Calculated properties

## hexagonal HfO (hafnium(II) oxide) in P-62m, ε_[11-20] = -2%, uniaxial
MACE-MPA-0 (machine-learned potential) results
volume per atom: 12.6 Å³ per atom

## tetragonal Ir5Au in P4/mmm
PET-OMAD-S (machine-learned potential) results
volume per atom: 14.5 Å³ per atom

## orthorhombic InSb (indium monoantimonide) in Cmcm, (100) in-plane biaxial strain of +2%
MS-PBEl results
volume per atom: 28.9 Å³ per atom
measured: unstrained InSb (F-43m): volume 33.85 Å³/atom (diffraction)

## orthorhombic Sc2O3 (scandium sesquioxide) in Pbcn
MACE-MPA-0 (machine-learned potential) results
volume per atom: 11.5 Å³ per atom
measured: Sc2O3 (Ia-3): volume 11.80 Å³/atom (diffraction)

## hexagonal Fe3SnS2 in P63/mmc
r2SCAN+rVV10 results
volume per atom: 17.9 Å³ per atom

## trigonal Ba3Mn2FeO9 in P3m1, (0001) in-plane biaxial strain of -1.5%
MACE-MPA-0 (machine-learned potential) results
remark: doubtful
volume per atom: 12.7 Å³ per atom

## orthorhombic AgScInAl in Pmmm, ε_[010] = +1.5%, uniaxial
PBEsol results
volume per atom: 19.0 Å³ per atom

## tetragonal Ti4MoN5 in I4/mmm
PBEsol results
volume per atom: 9.4 Å³ per atom